GGA-PBEsol run on rock-salt BaSe (No. 225), at 2 GPa finished: cell parameter a = 6.460 angstrom, D_calc = 5.329 g/cm^3, average nearest-neighbor distance = 3.230 angstrom, shortest center-to-vertex distance in the Se coordination polyhedron = 3.230 angstrom, maximum distance from Se to its first-shell neighbors = 3.230 angstrom, volumetric change = -4.387 % [experiment: BaSe (B1, Fm-3m) at ambient pressure: density = 5.02 g/cm³; BaSe (rock salt, Fm-3m) at ambient pressure: a = 6.59 Å]
GGA-PBEsol run on anatase (TiO2) finished: cell parameter a = 3.773 angstrom, c-axis lattice parameter = 9.565 angstrom, D_calc = 3.896 g/cm^3, average nearest-neighbor distance = 1.930 angstrom [experiment: a = 3.776, c = 9.486 Å (anatase), density = 3.89 g/cm³ (anatase)]
GGA-PBEsol run on kotulskite (PdTe) (No. 194) finished: cell parameter a = 4.159 angstrom, c-axis lattice parameter = 5.613 angstrom, D_calc = 9.242 g/cm^3, average nearest-neighbor distance = 2.781 angstrom [experiment: a = 4.13, c = 5.66 Å (NiAs type), density = 9.18 g/cm³ (kotulskite, nickeline type)]
GGA-PBEsol run on CsCl-type YAg finished: cell parameter a = 3.581 angstrom, D_calc = 7.112 g/cm^3, average nearest-neighbor distance = 3.102 angstrom, average distance from Ag to its 8 nearest neighbors = 3.102 angstrom [experiment: a = 3.619 Å (300 K)]
GGA-PBEsol run on MoVC2 (P-3m1) finished: cell parameter a = 2.868 angstrom, c-axis lattice parameter = 5.451 angstrom, D_calc = 7.308 g/cm^3, average nearest-neighbor distance = 2.125 angstrom
GGA-PBEsol run on Ga1 H1 Si1 Sr1 (No. 156) finished: cell parameter a = 4.147 angstrom, c-axis lattice parameter = 4.838 angstrom, D_calc = 4.296 g/cm^3, average nearest-neighbor distance = 2.098 angstrom [experiment: a = 4.188, c = 5.003 Å (diffraction)]
GGA-PBEsol run on C1 Ru1 Ti1 W1 (No. 186) finished: cell parameter a = 2.936 angstrom, c-axis lattice parameter = 13.34 angstrom, D_calc = 11.50 g/cm^3, average nearest-neighbor distance = 2.240 angstrom
r²SCAN run on cubic HgTe (No. 216), at 2 GPa finished: cell parameter a = 6.481 angstrom, D_calc = 8.007 g/cm^3, average nearest-neighbor distance = 2.806 angstrom, shortest center-to-vertex distance in the Hg coordination polyhedron = 2.806 angstrom, maximum distance from Hg to its first-shell neighbors = 2.806 angstrom, volumetric change = -4.343 % [experiment: HgTe (F-43m) at ambient pressure: density = 8.17 g/cm³; HgTe (cF8, F-43m) at ambient pressure: a = 6.45 Å]
GGA-PBEsol run on Zr2N2S (P-3m1), +3% biaxial strain in the (0001) plane finished: cell parameter a = 3.700 angstrom, c-axis lattice parameter = 6.219 angstrom, D_calc = 5.463 g/cm^3, average nearest-neighbor distance = 2.256 angstrom, shortest center-to-vertex distance in the S coordination polyhedron = 2.823 angstrom, maximum distance from S to its first-shell neighbors = 3.109 angstrom [experiment: unstrained Zr2N2S (P-3m1): a = 3.605, c = 6.412 Å (diffraction)]
GGA-PBEsol run on Al3 Ni1 Pt1 (No. 156) finished: cell parameter a = 4.113 angstrom, c-axis lattice parameter = 5.029 angstrom, D_calc = 7.542 g/cm^3, average nearest-neighbor distance = 2.469 angstrom
r²SCAN run on Br1 K1 O3 (No. 160) finished: cell parameter a = 5.957 angstrom, D_calc = 3.303 g/cm^3, average nearest-neighbor distance = 1.915 angstrom, shortest center-to-vertex distance in the K coordination polyhedron = 2.882 angstrom, maximum distance from K to its first-shell neighbors = 3.041 angstrom [experiment: a = 6.015, c = 8.142 Å (KBrO3 type), density = 3.27 g/cm³ (hexagonal, 298 K)]
GGA-PBEsol run on rhombohedral Al4C3 (R-3m), at 10 GPa finished: cell parameter a = 3.280 angstrom, c-axis lattice parameter = 24.51 angstrom, D_calc = 3.139 g/cm^3, average nearest-neighbor distance = 1.932 angstrom, shortest center-to-vertex distance in the Al coordination polyhedron = 1.888 angstrom, maximum distance from Al to its first-shell neighbors = 2.129 angstrom [experiment: Al4C3 (D71, R-3m) at ambient pressure: density = 2.95 g/cm³; Al4C3 (R-3m) at ambient pressure: a = 3.338, c = 25.002 Å (powder X-ray diffraction)]
GGA-PBEsol run on Cu2 Ge1 Li1 (No. 225) finished: cell parameter a = 5.810 angstrom, D_calc = 6.999 g/cm^3, average nearest-neighbor distance = 2.516 angstrom [experiment: a = 5.892 Å (diffraction)]
GGA-PBEsol run on L12 PtCu3, at 4.5 GPa finished: cell parameter a = 3.643 angstrom, D_calc = 13.25 g/cm^3, average nearest-neighbor distance = 2.576 angstrom, shortest center-to-vertex distance in the Pt coordination polyhedron = 2.576 angstrom, maximum distance from Pt to its first-shell neighbors = 2.576 angstrom, volumetric change = -2.135 % [experiment: PtCu3 (cP4, Pm-3m) at ambient pressure: a = 3.68 Å]
PBE+D3(BJ) run on 2H-SnS2, -1.5% biaxial strain in the (0001) plane finished: cell parameter a = 3.613 angstrom, c-axis lattice parameter = 5.865 angstrom, D_calc = 4.579 g/cm^3, average nearest-neighbor distance = 2.568 angstrom, shortest center-to-vertex distance in the Sn coordination polyhedron = 2.568 angstrom, maximum distance from Sn to its first-shell neighbors = 2.568 angstrom [experiment: unstrained SnS2 (CdI2 type (C6), P-3m1): a = 3.645 Å; unstrained SnS2 (hexagonal, P-3m1): density = 4.5 g/cm³]
GGA-PBEsol run on Al3 Co1 Ni1 Ru1 (No. 99) finished: cell parameter a = 2.924 angstrom, c-axis lattice parameter = 8.502 angstrom, D_calc = 6.843 g/cm^3, average nearest-neighbor distance = 2.493 angstrom
GGA-PBEsol run on ordered Ga0.5Al0.5N (No. 160) finished: cell parameter a = 3.140 angstrom, c-axis lattice parameter = 15.38 angstrom, D_calc = 4.730 g/cm^3, average nearest-neighbor distance = 1.906 angstrom
r²SCAN run on N3 Rb1 (No. 123) finished: cell parameter a = 3.740 angstrom, c-axis lattice parameter = 5.572 angstrom, D_calc = 2.717 g/cm^3, average nearest-neighbor distance = 1.660 angstrom, shortest center-to-vertex distance in the N coordination polyhedron = 1.182 angstrom, maximum distance from N to its first-shell neighbors = 1.182 angstrom [experiment: N3 Rb1 (tetragonal, I4/mcm): density = 2.79 g/cm³ (298 K)]
GGA-PBEsol run on Ta3Sb (Pm-3n) finished: cell parameter a = 5.242 angstrom, D_calc = 15.32 g/cm^3, average nearest-neighbor distance = 2.698 angstrom [experiment: a = 5.259 Å (A15)]
GGA-PBEsol run on CsCl-type TiFe finished: cell parameter a = 2.913 angstrom, D_calc = 6.970 g/cm^3, average nearest-neighbor distance = 2.522 angstrom, average distance from Fe to its 8 nearest neighbors = 2.522 angstrom [experiment: a = 2.975 Å (CsCl type), density = 6.5 g/cm³ (CsCl type)]
GGA-PBEsol run on tetragonal ZnF2 finished: cell parameter a = 4.721 angstrom, c-axis lattice parameter = 3.138 angstrom, D_calc = 4.908 g/cm^3, average nearest-neighbor distance = 2.028 angstrom, shortest center-to-vertex distance in the F coordination polyhedron = 2.028 angstrom, maximum distance from F to its first-shell neighbors = 2.044 angstrom [experiment: a = 4.703, c = 3.133 Å (tetragonal), density = 4.84 g/cm³ (tetragonal)]
GGA-PBEsol run on Hf2 N2 S1 (No. 164), at 9 GPa finished: cell parameter a = 3.508 angstrom, c-axis lattice parameter = 6.221 angstrom, D_calc = 10.45 g/cm^3, average nearest-neighbor distance = 2.203 angstrom, shortest center-to-vertex distance in the S coordination polyhedron = 2.724 angstrom, maximum distance from S to its first-shell neighbors = 3.038 angstrom
r²SCAN run on vacancy-ordered double perovskite Rb2TiCl6 finished: cell parameter a = 9.980 angstrom, D_calc = 2.883 g/cm^3, average nearest-neighbor distance = 2.613 angstrom [experiment: a = 9.94 Å (K2PtCl6 type (J1_1)), density = 2.92 g/cm³ (298 K)]
GGA-PBEsol run on α-MgH2, -0.5% uniaxial strain along [110] finished: cell parameter a = 4.460 angstrom, c-axis lattice parameter = 3.011 angstrom, D_calc = 1.460 g/cm^3, average nearest-neighbor distance = 1.921 angstrom, shortest center-to-vertex distance in the Mg coordination polyhedron = 1.917 angstrom, maximum distance from Mg to its first-shell neighbors = 1.948 angstrom [experiment: unstrained MgH2 (α, rutile type, P42/mnm): a = 4.503, c = 3.012 Å; unstrained MgH2 (β, rutile type, P42/mnm): density = 1.42 g/cm³ (calculated from unit cell)]